RPBE predicts that MgPt3 (Pm-3m) (compare: mixture) has a V0 (RPBE) of 15.87 Å^3/atom and a ΔEf (RPBE) of -0.574 eV/atom. Experiment gives it a formation enthalpy of -178 kJ/mol (powder, 298 K, solution calorimetry in tin). Experiment gives MgPt3 (P4/mmm) a volume of 14.00 Å³/atom (diffraction).
RPBE gives CoNiBe2 (Fm-3m) (compare: elements) a V0 (RPBE) of 8.97 Å^3/atom and a ΔEf (RPBE) of -0.389 eV/atom.
RPBE predicts that Ca6PtGa2 (P-62m) (compare: mixture) has a V0 (RPBE) of 30.40 Å^3/atom, a ΔEf (RPBE) of -0.444 eV/atom and a largest atomic magnetic moment calculated with the RPBE functional of 0.00 Bohr magnetons.
RPBE predicts that LiGdSiO4 (Pnma) (compare: structure) has a V0 (RPBE) of 13.08 Å^3/atom, a ΔEf (RPBE) of -2.814 eV/atom and a largest atomic magnetic moment calculated with the RPBE functional of 6.80 Bohr magnetons.
RPBE predicts that La2MgSi2 (P4/mbm) (compare: mixture) has a V0 (RPBE) of 25.95 Å^3/atom and a ΔEf (RPBE) of -0.657 eV/atom.
RPBE gives SrZn12 (Fm-3c) (compare: mixture) a V0 (RPBE) of 17.81 Å^3/atom and a ΔEf (RPBE) of -0.170 eV/atom.
RPBE gives Pa2Ni9P (Immm) (compare: mixture) a V0 (RPBE) of 13.71 Å^3/atom and a ΔEf (RPBE) of -0.507 eV/atom.
RPBE gives Pb2MnO4 (P42/mbc) (compare: mixture) a V0 (RPBE) of 16.70 Å^3/atom, a ΔEf (RPBE) of -1.242 eV/atom and a largest atomic magnetic moment calculated with the RPBE functional of 2.50 Bohr magnetons. Measurements on Pb2MnO4 (P-421c) find a volume of 14.98 Å³/atom (diffraction).
RPBE predicts that ThIr2 (Fd-3m) (compare: mixture) has a V0 (RPBE) of 19.37 Å^3/atom and a ΔEf (RPBE) of -0.807 eV/atom. Experimentally, it has a volume of 18.60 Å³/atom (diffraction) and a formation enthalpy of -234 kJ/mol, or -0.8084 eV/atom (high-temperature direct synthesis calorimetry).
RPBE gives TiNb7N12 (Pm) (compare: mixture) a V0 (RPBE) of 10.11 Å^3/atom and a ΔEf (RPBE) of -0.751 eV/atom.
RPBE predicts that La4CuSb4 (P-43m) (compare: mixture) has a V0 (RPBE) of 32.73 Å^3/atom and a ΔEf (RPBE) of -1.113 eV/atom.
RPBE predicts that Ba5BeTa24O66 (P1) (compare: mixture) has a V0 (RPBE) of 13.98 Å^3/atom and a ΔEf (RPBE) of -2.721 eV/atom.